When Cs2(NH2)F (space group #8) is calculated with r2SCAN meta-GGA, the cell volume per atom is 21.5 A^3/atom.
When AgBaTeF (space group #129) is calculated with r2SCAN meta-GGA, the cell volume per atom is 25.1 A^3/atom.
We ran r2SCAN meta-GGA on Ti5Ru6Sb3 (space group #160) and found that its cell volume per atom is 16.6 A^3/atom.
We ran rev-vdW-DF2 on skippenite (Bi2TeSe2) (space group #166) and found that its cell volume per atom is 30.9 A^3/atom. When it is measured, the volume is 29.43 Å³/atom (diffraction).
When potassium tetrabromoplatinate(II) (space group #123) is calculated with r2SCAN+rVV10, the cell volume per atom is 32.5 A^3/atom.
We ran r2SCAN meta-GGA on KAu(BrO3)4 (space group #1) and found that its cell volume per atom is 16.8 A^3/atom.
We ran HSE06 hybrid DFT on aluminum phosphate (space group #63) and found that its cell volume per atom is 9.7 A^3/atom. Measurements on AlPO4 (P3121) find a volume of 12.86 Å³/atom (diffraction).
When wollastonite (calcium metasilicate) (space group #2) is calculated with HSE06 hybrid DFT, the cell volume per atom is 13.3 A^3/atom. Experiment gives it a volume of 12.18 Å³/atom (diffraction).